DFT results

MoNi (P4/nmm) by PBEsol => volume per atom 12.9 Å3/atom
Sn2Ge2STe3 (R3m) by PBEsol => volume per atom 26.7 Å3/atom
CaMgPO4F (C2/c) by r2SCAN => volume per atom 11.4 Å3/atom
brookite TiO2 (Pbca), +0.8% uniaxial strain along [001] by r2SCAN+D3(BJ)-ATM => volume per atom 10.7 Å3/atom [experimental value: unstrained TiO2 (Pbca): volume 10.72 Å³/atom (diffraction)]
In2Au3P5 (R3m) by r2SCAN => volume per atom 22.8 Å3/atom
NbW (Cmmm), at a pressure of 2.5 GPa by HSE06 => volume per atom 16.4 Å3/atom
Ga3AsN2 (Cmc21) by SOGGA => volume per atom 14.2 Å3/atom
BeZn3S2Se2 (Cmm2), -1% (001) biaxial strain by PBEsol => volume per atom 19.1 Å3/atom
hafnon (HfSiO4), +2% (100) biaxial strain by LDA => volume per atom 10.9 Å3/atom [experimental value: unstrained HfSiO4 (I41/amd): volume 10.73 Å³/atom (diffraction)]
B19 TiAu (Pmma), -2% biaxial strain in the (100) plane by PET-OMat-S (machine-learned potential) => volume per atom 16.7 Å3/atom [experimental value: unstrained TiAu (Pm-3m): volume 17.23 Å³/atom (diffraction)]
In3AlAs3Sb (Pmm2), at a pressure of 1 GPa by PBEsol => volume per atom 27.7 Å3/atom
ordered Sn0.2Si0.8 (C2/m) by PET-OMAD-S (machine-learned potential) => volume per atom 22.5 Å3/atom
Nb2CuCS2 (P3m1) by TPSS => volume per atom 14.9 Å3/atom
MnAl (P4/mmm), at 5 GPa by HISS (remark: doubtful) => volume per atom 14.5 Å3/atom
BaGeF (R-3m) by HSE12s => volume per atom 23.9 Å3/atom
CuYTe2 (R3m) by PBEsol => volume per atom 30.9 Å3/atom
Pt5Au (P4/mmm), -1.2% (001) biaxial strain by PBEsol => volume per atom 15.3 Å3/atom
BeZn3S4 (Amm2) by r2SCAN => volume per atom 18.2 Å3/atom
RbNaS (P4/nmm) by PBEsol+D3(BJ) => volume per atom 25.5 Å3/atom [experimental value: volume 27.78 Å³/atom (diffraction)]
FrLuSe2 (R-3m) by PBEsol+SOC => volume per atom 30.8 Å3/atom
Ti3O (R-3c) by r2SCAN+SOC => volume per atom 13.6 Å3/atom [experimental value: Ti3O (P-31c): volume 13.72 Å³/atom (diffraction)]
ZrNbW2Ge2 (P4mm) by PBEsol => volume per atom 16.8 Å3/atom
AgCu3Al2 (P3m1) by r2SCAN-L => volume per atom 14.0 Å3/atom
Ba5In (P4/mmm), +2.4% (100) biaxial strain by PBEsol => volume per atom 53.1 Å3/atom